Simulation summary

crystal  space group  functional  result  measured
BaAs2Te2Se6  P-1  r2SCAN+rVV10  ∂E_g/∂p -118 meV/GPa; theoretical V(dE_g/dV) 2.51 eV; theoretical direct-gap volume deformation potential a_V 1.49 eV; bulk modulus under hydrostatic loading 21.3 GPa  -
Ca2InAlS5  Cmc2_1  r2SCAN  ∂E_g/∂p 28.6 meV/GPa; theoretical V(dE_g/dV) -1.34 eV; theoretical direct-gap volume deformation potential a_V -3.18 eV; bulk modulus under hydrostatic loading 46.8 GPa  -
Ba3Fe3Se7  P6_3mc  r2SCAN+rVV10  ∂E_g/∂p -31.0 meV/GPa; theoretical V(dE_g/dV) 0.92 eV; theoretical direct-gap volume deformation potential a_V 0.61 eV; logarithmic volume derivative of the magnetic moment 0.11; bulk modulus under hydrostatic loading 29.8 GPa  -
antifluorite Mg2Ge  Fm-3m  r2SCAN  ∂E_g/∂p -13.9 meV/GPa; theoretical V(dE_g/dV) 0.77 eV; theoretical direct-gap volume deformation potential a_V -6.05 eV; bulk modulus under hydrostatic loading 55.8 GPa  bulk modulus 54.6 GPa (single crystal, from measured single-crystal elastic constants)
Si2(CN2)N2  Aea2  r2SCAN  ∂E_g/∂p 13.3 meV/GPa; theoretical V(dE_g/dV) -1.43 eV; bulk modulus under hydrostatic loading 108 GPa  -
CsMo3I3Cl4  P-31c  r2SCAN+U+rVV10  ∂E_g/∂p -5.5 meV/GPa; theoretical V(dE_g/dV) 0.07 eV; theoretical direct-gap volume deformation potential a_V 0.07 eV; bulk modulus under hydrostatic loading 12.2 GPa  -
Sr2ScGaS5  Cmc2_1  r2SCAN  ∂E_g/∂p -48.2 meV/GPa; theoretical V(dE_g/dV) 2.46 eV; theoretical direct-gap volume deformation potential a_V 2.08 eV; bulk modulus under hydrostatic loading 51.0 GPa  -
Co3(C2O4)(SeO3)2  C2/m  r2SCAN+U  ∂E_g/∂p -100 meV/GPa; theoretical V(dE_g/dV) 6.76 eV; theoretical direct-gap volume deformation potential a_V 6.72 eV; logarithmic volume derivative of the magnetic moment 0.03; bulk modulus under hydrostatic loading 67.3 GPa  -
AgPdO(PO4)  P-1  r2SCAN  ∂E_g/∂p -4.5 meV/GPa; theoretical V(dE_g/dV) 0.43 eV; theoretical direct-gap volume deformation potential a_V 0.71 eV; logarithmic volume derivative of the magnetic moment 0.36; bulk modulus under hydrostatic loading 94.4 GPa  -
ordered Mg0.5Zn0.5WN2  P-3m1  r2SCAN  ∂E_g/∂p 11.6 meV/GPa; theoretical V(dE_g/dV) -3.28 eV; bulk modulus under hydrostatic loading 283 GPa  -
SrCuScSe3  P2_1/m  r2SCAN  ∂E_g/∂p -16.5 meV/GPa; theoretical V(dE_g/dV) 0.89 eV; theoretical direct-gap volume deformation potential a_V 0.34 eV; bulk modulus under hydrostatic loading 53.9 GPa  -
MgMnGaO4  P4_122  r2SCAN+U  ∂E_g/∂p -4.0 meV/GPa; theoretical V(dE_g/dV) 0.71 eV; theoretical direct-gap volume deformation potential a_V 0.56 eV; logarithmic volume derivative of the magnetic moment 0.22; bulk modulus under hydrostatic loading 178 GPa  -
GeAs4Te7  P-3m1  r2SCAN+rVV10  ∂E_g/∂p -109 meV/GPa; theoretical V(dE_g/dV) 3.37 eV; theoretical direct-gap volume deformation potential a_V 3.38 eV; bulk modulus under hydrostatic loading 30.9 GPa  -
Hf2Fe2CoRhAl2  P-4m2  r2SCAN  ∂E_g/∂p 0.2 meV/GPa; theoretical V(dE_g/dV) -0.05 eV; theoretical direct-gap volume deformation potential a_V -0.09 eV; bulk modulus under hydrostatic loading 196 GPa  -
Li2RhF6  P42/mnm  r2SCAN  ∂E_g/∂p -8.5 meV/GPa; theoretical V(dE_g/dV) 0.48 eV; theoretical direct-gap volume deformation potential a_V 0.45 eV; logarithmic volume derivative of the magnetic moment 0.05; bulk modulus under hydrostatic loading 56.8 GPa  -
CsIn3F10  Pmma  r2SCAN  ∂E_g/∂p 95.0 meV/GPa; theoretical V(dE_g/dV) -4.18 eV; theoretical direct-gap volume deformation potential a_V -4.18 eV; bulk modulus under hydrostatic loading 44.1 GPa  -